Computed values

With TASK, we obtain for RbCs3Br4 (Cmmm) (+2% uniaxial strain parallel to [001]) a calculated smallest direct gap of 7.546 eV.
Calculations on Al4NAs2Sb (I-42m) (pressurized to 0.5 GPa) with HSE06 yield a calculated smallest direct gap of 1.711 eV.
Calculations on Al5PBi2Sb2 (R3m) with HSE06 yield a calculated smallest direct gap of 0.416 eV.
With rSCAN, we obtain for LiHf2N3 (P-3m1) a calculated smallest direct gap of 2.895 eV.
With r2SCAN, we obtain for InScN2 (C2/m) (+1.2% uniaxial strain parallel to [001]) a calculated smallest direct gap of 1.903 eV.
With PBEsol, we obtain for magnesium boron nitride (Mg3BN3) (P4/mmm) (pressurized to 12 GPa) (remark: doubtful: the gap is so narrow that the bands may be crossed or inverted) a calculated smallest direct gap of 0.279 eV.
With LDA, we obtain for Sn2ZrS5Se (P3m1) (-1.6% equibiaxial strain in (0001)) a calculated smallest direct gap of 0.917 eV.
Calculations on BeZnTe2 (Pmn21) (-2.4% uniaxial strain along [001]) with HSE06 yield a calculated smallest direct gap of 2.534 eV.
Calculations on xenon dibromide (XeBr2) (I4/mmm) with revPBE0 yield a calculated smallest direct gap of 4.321 eV.
Calculations on indium monosulfide (InS) (Pnnm) (-0.8% equibiaxial strain in (001)) with LDA (remark: doubtful: the result may owe much to the strain of another method's geometry) yield a calculated smallest direct gap of 1.570 eV. In the lab, unstrained InS (orthorhombic, Pnnm) shows a smallest direct gap of 2.58 eV (single crystal, 10 K, optical absorption).
Calculations on barium gallate (BaGa2O4) (I41/a) with HSE06 yield a calculated smallest direct gap of 3.268 eV, a hole mass (harmonic mean over directions) of 1.009 m_e, a shear modulus (Hill average) of 25.08 GPa, a Young's modulus (Hill average) of 69.85 GPa, an elastic constant C11 of 144.5 GPa and an elastic constant C12 of 52.42 GPa.
Calculations on Mg4K2Cs2SbP3 (I4mm) with HSE06 yield a calculated smallest direct gap of 1.917 eV.
With TM, we obtain for 2H-SiC (P63mc) a calculated smallest direct gap of 3.963 eV. In the lab, SiC (3C, F-43m) shows a smallest direct gap of 5.8 eV (X5v-X1c critical point transition, assigned with band calculation, reflectivity).
Calculations on MgSrBaB2S6 (Cm) (+2% equibiaxial strain in (100)) with PBEsol yield a calculated smallest direct gap of 1.674 eV.
With HSE06, we obtain for Ga3AlAs4 (R3m) (on the lattice of Ga3AlP4) a calculated smallest direct gap of 2.315 eV. As measured, Ga0.75Al0.25As (alloy, F-43m) has a band gap of 1.81 eV (film, 300 K, direct, reflectivity).
With rMS-RPBEl, we obtain for BiK2LiCl6 (R3) a calculated smallest direct gap of 4.204 eV.
Calculations on tin disulfide (SnS2) (Fd-3m) (+1.8% shear, axes [001] and [110]) with HSE06 yield a calculated smallest direct gap of 2.161 eV. As measured, unstrained SnS2 (CdI2 type (C6), P-3m1) has a smallest direct gap of 2.88 eV (direct transition, optical absorption).
Calculations on NbSe2Cl2 (C2/m) with optB88-vdW yield a calculated smallest direct gap of 0.517 eV.
Calculations on half-Heusler NbIrGe (F-43m) with HSE06 yield a calculated smallest direct gap of 1.956 eV and a hole mass (harmonic mean over directions) of 0.614 m_e.
Calculations on silver phosphate (Ag3PO4) (P-3m1) with LDA yield a calculated smallest direct gap of 0.865 eV.
Calculations on AgFr2AsCl6 (Fm-3m) (+2.4% equibiaxial strain in (001)) with HSE06 yield a calculated smallest direct gap of 3.261 eV.
Calculations on La2S2Te (Immm) with HSE06 yield a calculated smallest direct gap of 3.002 eV.
With PBEsol, we obtain for ScYO4 (Cm) (pressurized to 6 GPa) a calculated smallest direct gap of 3.688 eV.
Calculations on AlGaBeSe4 (I-4) (+1.6% equibiaxial strain in (001), other strain components zero) with r2SCAN yield a calculated smallest direct gap of 2.177 eV.